{"compound": "trigonal WMoSSe3", "space_group": "No. 156", "method": "PBE+D3(BJ)", "lattice parameter a [angstrom]": 3.246, "c lattice constant [angstrom]": 12.61}
{"compound": "hexagonal BaAl2P2", "space_group": "No. 194", "method": "PBE", "Voigt–Reuss–Hill shear modulus [GPa]": 39.88, "VRH-averaged elastic modulus E [GPa]": 97.74, "C11 [GPa]": 110.7, "C12 [GPa]": 32.64, "C13 [GPa]": 31.28, "C33 [GPa]": 122.5}
{"compound": "orthorhombic ordered Si0.75Ge0.25O2", "space_group": "No. 65", "system": "neutral Si vacancy (VSi) (site 1 of 2), 24-atom host supercell", "method": "revPBE", "remark": "doubtful: the moment doesn't fit the electron count, so bands are partly filled on this k-mesh", "net spin magnetic moment per cell [μB]": 3.656, "largest on-site spin moment [μB]": 0.333}
{"compound": "trigonal Hf3S4Se2", "space_group": "No. 164", "system": "neutral interstitial Cu atom (Cu_i), 36-atom host supercell", "method": "LDA", "remark": "doubtful", "net spin magnetic moment per cell [μB]": 0.002, "largest on-site spin moment [μB]": 0.000}
{"compound": "alpha-quartz SiO2", "space_group": "P3221", "system": "(0001) surface, 5.5 Å film", "experiment": "SiO2 (amorphous): ionisation energy = 9.4 eV", "method": "LDA", "E_vac − E_VBM [eV]": 8.60}
{"compound": "graphite (carbon)", "space_group": "No. 194", "system": "neutral interstitial C (C_i), 48-atom host supercell", "method": "HSE06", "calculated energy gap between occupied and unoccupied states [eV]": 0.000}
{"compound": "B27 titanium monosilicide(010) surface", "system": "thickness t = 7.3 Å", "method": "r2SCAN", "near-Fermi-level density of states (DOS, window half-width ≈ 0.2 eV) [states/eV per atom]": 0.585}
{"compound": "tetragonal dizirconium silicide (Zr2Si)", "space_group": "No. 140", "system": "(101) surface, thickness t = 10.3 Å", "method": "PBEsol", "average distance from each atom to its closest neighbor [angstrom]": 2.712, "film thickness t from the outermost nuclear positions [angstrom]": 8.683, "shortest interatomic distance [angstrom]": 2.597}
{"compound": "cubic ordered In0.75Ga0.25P", "space_group": "No. 215", "method": "PBE", "average volume per atom [Å^3/atom]": 25.0}
{"compound": "monoclinic BiSbTe3", "space_group": "No. 12", "system": "ultrathin sheet, thickness of 2 layers", "method": "vdW-DF2", "electron affinity χ [eV]": 4.35}
{"compound": "ScVSi2", "space_group": "Pmn21", "method": "WC", "remark": "doubtful: it includes the strain energy of another functional's geometry", "formation enthalpy [eV atom⁻¹]": -0.66}
{"compound": "monoclinic RuCoSi2", "space_group": "No. 4", "system": "neutral Co vacancy (VCo), 32-atom simulation cell, with respect to the elemental phases", "method": "SevenNet-l3i5 (machine-learned potential)", "ΔEf [eV]": 0.96}
{"compound": "rhombohedral Ca4Si6BC", "space_group": "No. 146", "method": "PBE", "near-Fermi-level density of states (DOS, window half-width ≈ 0.4 eV) [states/eV per atom]": 0.247, "mixing energy relative to Ca2Si3C and Ca2Si3B in the R32 structure [meV atom⁻¹]": -13.16}
{"compound": "zinc-blende cadmium selenide", "space_group": "No. 216", "experiment": "CdSe (P63mc): volume = 28.05 Å³/atom (diffraction)", "method": "PBEsol", "average volume per atom [Å^3/atom]": 28.0}
{"compound": "monoclinic ZrNb(001) surface", "space_group": "No. 11", "system": "thickness t = 11.3 Å", "method": "PBEsol", "WF [eV]": 3.44}
{"compound": "tetragonal YCo2Ge2(100) surface", "space_group": "No. 139", "system": "thickness t = 7.8 Å", "method": "PBEsol", "average distance from each atom to its closest neighbor [angstrom]": 2.413, "film thickness t from the outermost nuclear positions [angstrom]": 6.302, "shortest interatomic distance [angstrom]": 2.266}